compound  space group  system  functional  remark  result  expt.
triclinic Al$_{6}$LuO$_{12}$Y  P1, triclinic  -  PBE  -  formation energy -3.02 eV/atom  -
cubic Cd$_{2}$HfO$_{6}$Zr  Fm$\bar{3}$m, cubic  -  r2SCAN  -  lowest optical phonon at the zone centre (negative if imaginary) -308.8 cm⁻¹  -
monoclinic Hf$_{2}$Li$_{6}$O$_{7}$  C2/c, monoclinic  -  SevenNet-0+D3(BJ) (machine-learned potential)  -  volume 10.2 Å³/atom  -
MoSe$_{4}$W  -  two-dimensional structure, +3.6% in-plane uniaxial strain perpendicular to the shortest lattice vector, other dimensions fixed  PBEsol  -  mean distance to the nearest neighbour 2.523 Å; height between the outermost atoms 3.295 Å; shortest distance from W to its first shell of neighbours 2.526 Å; longest distance from W to its first shell of neighbours 2.542 Å  -
HgSnBr6  -  sheet  LDA+U  -  electron affinity 5.14 eV  -
tetragonal Fe$_{6}$GaIn  P4/mmm, tetragonal  under 10 GPa pressure  PBEsol  -  volume 11.9 Å³/atom  -
MnCoSn2O6  R3  -3.6% biaxial strain in the (0001) plane  rigid-ion Morse (force field)  -  energy relative to the unstrained cell 28.12 meV/atom; mean in-plane stress, positive in tension -11.22 GPa  -
tetragonal Nb$_{3}$P  I$\bar{4}$2m, tetragonal  under 20 GPa pressure  WC  doubtful: the average over energy may be far from the value at the Fermi level itself, and can even change the other way  density of states within about 0.4 eV of the Fermi level 0.792 states/eV per atom  -
rhombohedral CP$_{2}$W$_{3}$  R32, rhombohedral  -  PBEsol  -  bulk modulus 293 GPa  -
rhombohedral Cl$_{6}$Cs$_{2}$InLi  R$\bar{3}$m, rhombohedral  -1.6% (0001) biaxial strain  PBEsol  -  volume 26.7 Å³/atom  unstrained Cl6Cs2InLi (R-3m): volume 28.02 Å³/atom (diffraction)
tetragonal HfN$_{2}$Zr  P4/mmm, tetragonal  -  SevenNet-0 (machine-learned potential)  without LO-TO splitting  highest zone-center phonon 370 cm-1  -
alpha-Sn  Fd-3m  +0.8% uniaxial strain along [001]  GFN1-xTB (tight binding)  without LO-TO splitting  highest zone-center phonon 215 cm-1  Sn (alpha-Sn, diamond structure, Fd-3m): highest zone-centre phonon 197 cm⁻¹ (film, Raman spectroscopy)
orthorhombic In$_{2}$N$_{3}$Y  Immm, orthorhombic  -0.8% (001) biaxial strain  PBE  -  volume 13.4 Å³/atom  -
orthorhombic CuSi$_{2}$Zn  Pmn2$_{1}$, orthorhombic  -  PBEsol  -  density 5.253 g/cm³; mean distance to the nearest neighbour 2.422 Å; lattice constant a 3.555 Å; lattice constant b 5.472 Å; lattice constant c 6.015 Å; mean distance from the Zn site to its 10 nearest neighbours 2.674 Å  -
monoclinic F$_{8}$PdPt  C2, monoclinic  uniaxial strain ∥ [100]: +0.5%  PET-MAD-S 1.6 (machine-learned potential)  -  volume 12.7 Å³/atom  -
orthorhombic LaScO3  Pnma  -1.2% biaxial strain in the (001) plane  MACE-MPA-0 (machine-learned potential)  -  energy relative to the unstrained cell 3.132 meV/atom; mean in-plane stress, positive in tension -3.148 GPa  -
cubic BrCs$_{2}$F$_{6}$Se  Fm$\bar{3}$m, cubic  -  optB88-vdW  -  volume 22.1 Å³/atom  -
tetragonal In$_{4}$PbSn$_{3}$  I$\bar{4}$2m, tetragonal  -  RPBE  -  volume 30.4 Å³/atom  -
cubic cesium antimonide  Fm$\bar{3}$m, cubic  -3% strain along [110], no Poisson relaxation  PBE+rVV10L  -  calculated band gap 0.65 eV  unstrained Cs3Sb (DO3, Fm-3m): band gap 1.6 eV
hexagonal AgCo  P$\bar{6}$m2, hexagonal  -3% strain along [11$\bar{2}$0], no Poisson relaxation  MACE-MPA-0 (machine-learned potential)  -  energy relative to the unstrained cell 11.19 meV/atom; uniaxial stress, positive in tension -8.632 GPa  -
trigonal CdMgSe$_{10}$Zn$_{8}$  P3m1, trigonal  -  PBEsol  -  formation energy -0.69 eV/atom  -
tetragonal CaMnSi  P4/nmm, tetragonal  -  LDA  -  magnetic moment 0.55 μB/atom  -
CsSnF3  Pm-3m  -  LDA  without LO-TO splitting  highest zone-center phonon 126 cm-1  -
rhombohedral Bi$_{2}$MnTe$_{4}$  R$\bar{3}$m, rhombohedral  -  TPSS  -  magnetic moment 0.71 μB/atom  -